Simulation summary

At the DFT-PBEsol level, the V_Te^{0} defect in Cd4MgS3Te2 [I-4m2, tetragonal] (supercell of 30 atoms) shows a calculated widest DOS gap near the Fermi level E_F of 1.036 eV and a calculated gap between the highest occupied and lowest unoccupied levels of 1.036 eV.
At the r²SCAN+D3(BJ) level, NaKTeBr6 [P312, trigonal] shows a calculated widest DOS gap near the Fermi level E_F of 2.773 eV and a calculated gap between the highest occupied and lowest unoccupied levels of 2.773 eV.
At the DFT-PBEsol level, the V_N^{0} defect (next to 3 Al and 3 Sc) in Al2InSc3N6 [C2/m, monoclinic] (supercell of 36 atoms) shows a calculated widest DOS gap near the Fermi level E_F of 0.496 eV and a calculated gap between the highest occupied and lowest unoccupied levels of 0.000 eV.
At the DFT-HSE06 level, the F_i^{0} defect in RaB2PbO6 [R-3, rhombohedral] (supercell of 30 atoms) (remark: doubtful) shows a calculated widest DOS gap near the Fermi level E_F of 2.976 eV.
According to PBE0-1/3, the V_In^{0} defect in In2ScN3 [Immm, orthorhombic] (supercell of 30 atoms) (remark: doubtful: the moment doesn't fit the electron count, so bands are partly filled on this k-mesh) has a calculated widest DOS gap near the Fermi level E_F of 1.088 eV, a calculated gap between the highest occupied and lowest unoccupied levels of 0.000 eV, a net spin magnetisation per cell of 2.75 Bohr magnetons and a largest local magnetic moment (spin contribution) of 0.451 Bohr magnetons.
At the revM06 level, Ag substituting for Sr (8-fold site) in beta-Sr2SiO4 [P21/c] (1 in 8) (remark: doubtful) shows a calculated widest DOS gap near the Fermi level E_F of 3.764 eV.
At the DD-RSH-CAM level, the Cd_Mg^{0} defect in ZnCdMgO3 [C2/m, monoclinic] (supercell of 36 atoms) shows a calculated widest DOS gap near the Fermi level E_F of 3.422 eV and a calculated gap between the highest occupied and lowest unoccupied levels of 3.422 eV.
At the DFT-HSE06 level, the S_O defect (site 1 of 2) in Cu2CaO4 [Pmna, orthorhombic] (1 of 16 replaced) shows a calculated widest DOS gap near the Fermi level E_F of 2.369 eV and a calculated gap between the highest occupied and lowest unoccupied levels of 2.369 eV.
According to DFT-HSE06, the O_F defect in Y2SrF8 [P4/mmm, tetragonal] (1 of 24 replaced) has a calculated widest DOS gap near the Fermi level E_F of 4.075 eV, a calculated gap between the highest occupied and lowest unoccupied levels of 4.075 eV, a net spin magnetisation per cell of 1 Bohr magnetons and a largest local magnetic moment (spin contribution) of 0.906 Bohr magnetons.
According to DFT (LDA), vacancy-ordered double perovskite potassium hexachlorotitanate has a calculated widest DOS gap near the Fermi level E_F of 1.937 eV and a calculated gap between the highest occupied and lowest unoccupied levels of 1.937 eV.
At the DD-r²SCANH level, MnNaSi2O6 clinopyroxene shows a calculated widest DOS gap near the Fermi level E_F of 3.831 eV, a calculated gap between the highest occupied and lowest unoccupied levels of 3.831 eV and a largest local magnetic moment (spin contribution) of 3.783 Bohr magnetons.
At the DFT-HSE06 level, the Mo_Nb defect in Nb2Cs5S4Cl9 [Immm, orthorhombic] (1 of 4 replaced) shows a calculated widest DOS gap near the Fermi level E_F of 1.374 eV, a calculated gap between the highest occupied and lowest unoccupied levels of 1.374 eV, a net spin magnetisation per cell of 1 Bohr magnetons and a largest local magnetic moment (spin contribution) of 0.805 Bohr magnetons.
At the DFT-r2SCAN level, SnGe3Si10 [Cm, monoclinic] shows a calculated widest DOS gap near the Fermi level E_F of 0.436 eV and a calculated gap between the highest occupied and lowest unoccupied levels of 0.436 eV.
According to DFT-HSE06, the Y_La defect in LaCO [C2/m, monoclinic] (1 of 8 replaced) has a calculated widest DOS gap near the Fermi level E_F of 4.445 eV and a calculated gap between the highest occupied and lowest unoccupied levels of 4.445 eV.
At the optB88-vdW level, Ag2Rb2GeS4 [C2/c, monoclinic] shows a calculated widest DOS gap near the Fermi level E_F of 2.042 eV and a calculated gap between the highest occupied and lowest unoccupied levels of 2.042 eV.
According to DFT-HSE06, the S_O defect (site 2 of 4) in VP2O7 [P1, triclinic] (1 of 28 replaced) has a calculated widest DOS gap near the Fermi level E_F of 4.003 eV, a calculated gap between the highest occupied and lowest unoccupied levels of 4.003 eV, a net spin magnetisation per cell of 4 Bohr magnetons and a largest local magnetic moment (spin contribution) of 0.783 Bohr magnetons.
According to TM, the Fe_Sn defect (3-fold site) in tritin tetroxide (Sn3O4) [P21/c, monoclinic] (1 of 12 replaced) has a calculated widest DOS gap near the Fermi level E_F of 1.089 eV and a calculated gap between the highest occupied and lowest unoccupied levels of 1.089 eV. When Sn3O4 (P21/c) is measured, the band gap is 2.61 eV (nanostructure, diffuse reflectance).
At the r²SCAN+D3(BJ) level, the In_Sn defect (site 4 of 5) in Sn5S4Se6 [P3m1, trigonal] (1 of 15 replaced) shows a calculated widest DOS gap near the Fermi level E_F of 0.751 eV and a calculated gap between the highest occupied and lowest unoccupied levels of 0.000 eV. In experiments on undoped SnS0.8Se1.2 (alloy, P-3m1), the optical gap is 1.53 eV (300 K, piezoreflectance).
According to TASK, the O_i^{0} defect in Sn3Pb4Te7 [P-1, triclinic] (supercell of 28 atoms) has a calculated widest DOS gap near the Fermi level E_F of 0.947 eV and a calculated gap between the highest occupied and lowest unoccupied levels of 0.000 eV.
At the DFT-HSE06 level, the Sb_P defect in wurtzite boron phosphide (1 of 36 replaced) shows a calculated widest DOS gap near the Fermi level E_F of 1.629 eV and a calculated gap between the highest occupied and lowest unoccupied levels of 1.629 eV. In the lab, undoped BP (zinc blende, F-43m) shows a band gap of 2.0 eV.
According to DFT-HSE06, the As_Nb defect in Nb2SrBa3O9 [P-3m1, trigonal] (1 of 4 replaced) has a calculated widest DOS gap near the Fermi level E_F of 4.495 eV and a calculated gap between the highest occupied and lowest unoccupied levels of 4.495 eV.
At the LDA+U level, S substituting for O (site 3 of 4) in TiVO4 [P-1] (1 in 24) (remark: doubtful) shows a calculated widest DOS gap near the Fermi level E_F of 0.948 eV.
At the DFT-HSE06 level, the Sn_In defect in Ga2InN3 [Pmn21, orthorhombic] (1 of 4 replaced) shows a calculated widest DOS gap near the Fermi level E_F of 1.346 eV and a calculated gap between the highest occupied and lowest unoccupied levels of 0.000 eV.
At the r²SCAN-L level, the S_P defect (site 3 of 3) in CuSi2P3 [Cc, monoclinic] (1 of 18 replaced) shows a calculated widest DOS gap near the Fermi level E_F of 0.510 eV and a calculated gap between the highest occupied and lowest unoccupied levels of 0.000 eV.
According to DFT-PBEsol, a neutral La-on-Sr antisite in Sr2LaSbO6 [P21/c] (40-atom cell) (remark: doubtful: the cell isn't fully relaxed) has a calculated widest DOS gap near the Fermi level E_F of 3.406 eV and a calculated gap between the highest occupied and lowest unoccupied levels of 0.000 eV.
According to DFT-HSE06, the C_N defect (site 1 of 4) in Al4GaBN6 [P3, trigonal] (1 of 18 replaced) has a calculated widest DOS gap near the Fermi level E_F of 3.239 eV, a net spin magnetisation per cell of 1 Bohr magnetons and a largest local magnetic moment (spin contribution) of 0.339 Bohr magnetons.
According to DFT-PBEsol, Pb substituting for Bi (site 2 of 2) in a sheet of SnGeBi4Te8 (1 in 8) has a calculated widest DOS gap near the Fermi level E_F of 0.563 eV and a calculated gap between the highest occupied and lowest unoccupied levels of 0.000 eV.
According to DFT-HSE06, Bi substituting for As (site 2 of 3) in Ga8PAs5Sb2 [Pmm2] (1 in 10) has a calculated widest DOS gap near the Fermi level E_F of 0.784 eV and a calculated gap between the highest occupied and lowest unoccupied levels of 0.784 eV.
At the DFT-HSE06 level, Zn4Cd12S4AsSe11 [P3m1, trigonal] (remark: doubtful: the cells may be in different spin or electronic states, so their differences needn't come from the stated change) shows a calculated widest DOS gap near the Fermi level E_F of 1.069 eV.
According to DFT-HSE06, YSeF [Pnma] has a calculated widest DOS gap near the Fermi level E_F of 3.395 eV and a calculated gap between the highest occupied and lowest unoccupied levels of 3.395 eV.
According to DFT-HSE06, the V_O^{0} defect (2-fold site) in ZrBi2CaO6 [R3, rhombohedral] (supercell of 30 atoms) has a calculated widest DOS gap near the Fermi level E_F of 2.065 eV and a calculated gap between the highest occupied and lowest unoccupied levels of 2.065 eV.
According to TPSSh, the Al_Sb^{0} defect (site 2 of 2) in Al5P2Sb3 [I-4m2, tetragonal] (supercell of 50 atoms) has a calculated widest DOS gap near the Fermi level E_F of 0.665 eV, a calculated gap between the highest occupied and lowest unoccupied levels of 0.665 eV, a net spin magnetisation per cell of 2 Bohr magnetons and a largest local magnetic moment (spin contribution) of 0.194 Bohr magnetons.